| Crystal | Symmetry | System | Functional | Bulk modulus [GPa] | measured |
|---|---|---|---|---|---|
| Si2N2O | Cmc21 | - | DFT (r2SCAN) | 136 | - |
| Y2AlN3 | No. 139 | - | DFT-PBEsol | 166 | - |
| FeNiSi4 | P4/mmm | - | PET-OMat-S (machine-learned potential) | 144 | - |
| SnSi5 | No. 119 | - | GFN1-xTB (tight binding) | 81 | - |
| Bi3TeSe2 | No. 164 | - | PET-OMat-S+D3(BJ) (machine-learned potential) | 39 | - |
| Ti | No. 225 | - | DFT-PBE | 108 | Ti (hcp, P63/mmc): bulk modulus 110 GPa |
| Li3AgO3 | No. 136 | - | DFT-PBE | 74 | - |
| Fe | No. 225 | - | EAM (force field) | 52 | Fe (Im-3m): bulk modulus 168 GPa (293 K) |
| In4GaAlP6 | No. 8 | - | DFT-PBEsol | 73 | - |
| Cd2Zn2S3Te | No. 156 | - | MACE-MPA-0 (machine-learned potential) | 46 | - |
| KSnP | P63mc | on the lattice of KSnAs | PET-OMAD-S+D3(BJ) (machine-learned potential) | 25 | - |
| LaFePtGe2 | No. 119 | - | MACE-MPA-0 (machine-learned potential) | 87 | - |
| WNbSi4 | No. 65 | - | PET-OMAD-S (machine-learned potential) | 187 | - |
| Fe6AgNi | P-6m2 | - | MACE-MPA-0 (machine-learned potential) | 129 | - |
| ferroelectric LiNbO3 | R3c | - | DFT (r2SCAN) | 117 | bulk modulus 114.9 GPa (trigonal, single crystal, 293 K, Hill average of single-crystal constants, adiabatic, resonance) |
| L21 AlTaRu2 | - | - | PET-OMAD-S (machine-learned potential) | 237 | - |
| B2 TiCo | Pm-3m | - | DFT-PBE | 163 | bulk modulus 154 GPa |
| Mn2PtPd5 | P4/mmm | - | PET-OMat-S (machine-learned potential) | 146 | - |
| Ta2Nb2TiMoN6 | No. 174 | - | SevenNet-0 (machine-learned potential) | 256 | - |
| ZnF2 | Pbcn | - | DFT-PBEsol | 104 | ZnF2 (P42/mnm): bulk modulus 105 GPa |
| Co3PdNi3 | No. 146 | - | EAM (force field) | 171 | - |
| VMn2 | No. 194 | - | SevenNet-l3i5 (machine-learned potential) | 243 | - |
| AlN | P63/mmc | - | DFT-PBEsol | 252 | AlN (wurtzite, P63mc): bulk modulus 207.9 GPa |
| RuCo3Cu2 | Pmmm | - | MACE-MPA-0 (machine-learned potential) | 196 | - |
| alpha-SnO | No. 129 | - | r2SCAN+rVV10 | 46 | bulk modulus 35 GPa (powder, energy-dispersive X-ray diffraction under pressure) |
| MgO | Fm-3m | - | AM05 | 142 | bulk modulus 163 GPa (300 K, adiabatic) |
| Pb2HgS2Te | P3m1 | - | DFT (r2SCAN) | 27 | - |
| Hg4SSeTe2 | No. 156 | - | Stillinger-Weber (force field) | 49 | - |
| zinc-blende SnC | - | - | DFT (LDA) | 145 | - |
| Zr4CdAlC2 | No. 187 | - | PET-OMAD-S (machine-learned potential) | 103 | - |
| TaNbAl6 | No. 12 | C2/m-ordered, unlike-pair fraction 83% | MACE-MPA-0 (machine-learned potential) | 161 | - |
| Fe2CoPt5 | No. 123 | - | EAM (force field) | 250 | - |